Computed values

## orthorhombic AsPTiW(010) surface (Imm2, no. 44), thickness t = 8.3 Å
DFT (PBEsol) results
electronic density of states near the Fermi level (within about 0.2 eV): 0.558 states/eV per atom

## cubic FeMn(110) surface (Pm-3m, no. 221), thickness t = 5.9 Å
DFT (PBEsol) results
electronic density of states near the Fermi level (within about 0.2 eV): 1.542 states/eV per atom
spin polarisation in the vicinity of the Fermi level: 26.16 %
max. atomic spin moment ms: 2.122 μB

## FeB-type SiTi(100) surface (Pnma, no. 62), thickness t = 12.8 Å
DFT-LDA results
electronic density of states near the Fermi level (within about 0.2 eV): 0.537 states/eV per atom

## TaMoN2 (P-3m1), (10-10) surface, 9.9 Å film
WC results
electronic density of states near the Fermi level (within about 0.2 eV): 0.389 states/eV per atom

## B2 CuSc(110) surface, thickness t = 9.2 Å
revPBE results
electronic density of states near the Fermi level (within about 0.2 eV): 0.989 states/eV per atom

## monoclinic NbS2Se2W (Cm, no. 8)
PW91 results
electronic density of states near the Fermi level (within about 0.2 eV): 0.493 states/eV per atom

## monoclinic NbSe4W (Cm, no. 8), two-dimensional structure, 2 ML
PBE+D3(BJ) results
electronic density of states near the Fermi level (within about 0.2 eV): 0.545 states/eV per atom

## tetragonal CoSn2(101) surface (I4/mcm, no. 140), thickness t = 6.1 Å
DFT-LDA results
electronic density of states near the Fermi level (within about 0.2 eV): 0.725 states/eV per atom

## hexagonal Ge2Ni6P(10-10) surface (P-62m, no. 189), thickness t = 5.3 Å
DFT (PBEsol) results
electronic density of states near the Fermi level (within about 0.2 eV): 0.568 states/eV per atom

## tetragonal CaGe2Zn2(100) surface (P4/nmm, no. 129), thickness t = 8.5 Å
PBE+D3(BJ) results
electronic density of states near the Fermi level (within about 0.2 eV): 0.304 states/eV per atom

## rhombohedral CoGe2NiSi2(11-20) surface (R3m, no. 160), thickness t = 3.9 Å
r2SCAN meta-GGA results
electronic density of states near the Fermi level (within about 0.2 eV): 0.450 states/eV per atom

## AlSb, (100) thin film, thickness: approx. 14 Å
DFT-LDA results
remark: doubtful
electronic density of states near the Fermi level (within about 0.2 eV): 0.401 states/eV per atom

## awaruite (FeNi3)
revPBE results
electronic density of states near the Fermi level (within about 0.2 eV): 0.758 states/eV per atom
average vF: 3.204 10⁵ m/s
spin polarisation in the vicinity of the Fermi level: -60.96 %
max. atomic spin moment ms: 2.920 μB
measured: ordered moment 2.97 μB (for Fe, neutron diffraction)

## Cu(001) surface, thickness t = 3.6 Å
DFT (PBEsol) results
electronic density of states near the Fermi level (within about 0.2 eV): 0.336 states/eV per atom

## hexagonal Al3In(0001) surface (P6_3/mmc, no. 194), thickness t = 5.1 Å
RPBE results
remark: doubtful
electronic density of states near the Fermi level (within about 0.2 eV): 0.506 states/eV per atom

## orthorhombic CoPW(001) surface (Pnma, no. 62), thickness t = 6.7 Å
r2SCAN meta-GGA results
electronic density of states near the Fermi level (within about 0.2 eV): 0.560 states/eV per atom

## orthorhombic AsNbPTa (Imm2, no. 44)
DFT (PBE) results
electronic density of states near the Fermi level (within about 0.2 eV): 0.150 states/eV per atom
average vF: 3.470 10⁵ m/s

## trigonal P2SiZn (P3m1, no. 156)
DFT (PBEsol) results
electronic density of states near the Fermi level (within about 0.2 eV): 0.232 states/eV per atom
average vF: 3.831 10⁵ m/s

## B2 CoFe (Pm-3m, no. 221)
DFT (PBEsol) results
electronic density of states near the Fermi level (within about 0.2 eV): 0.727 states/eV per atom
spin polarisation in the vicinity of the Fermi level: -60.80 %
max. atomic spin moment ms: 2.767 μB
measured: ordered moment 2.9 μB (for Fe, ordered alloy, neutron diffraction and magnetometer)

## monoclinic CHf2N3V2(010) surface (C2/m, no. 12), thickness t = 4.6 Å
r2SCAN meta-GGA results
electronic density of states near the Fermi level (within about 0.2 eV): 0.679 states/eV per atom

## B19 TiAu (Pmma), (110) surface, 4.9 Å film
r2SCAN meta-GGA results
electronic density of states near the Fermi level (within about 0.2 eV): 0.952 states/eV per atom
spin polarisation in the vicinity of the Fermi level: 19.71 %
max. atomic spin moment ms: 0.895 μB

## NW, (11-20) thin film, about 7 Å thick, with molybdenum in place of the outermost tungsten
DFT (PBE) results
electronic density of states near the Fermi level (within about 0.2 eV): 0.543 states/eV per atom

## NiCu2 (C2/m)
DFT (PBE) results
electronic density of states near the Fermi level (within about 0.2 eV): 0.708 states/eV per atom

## Fe4Ni (C2/m), (100) surface, 5.7 Å film
DFT (PBEsol) results
electronic density of states near the Fermi level (within about 0.2 eV): 1.067 states/eV per atom
spin polarisation in the vicinity of the Fermi level: -60.60 %
max. atomic spin moment ms: 2.777 μB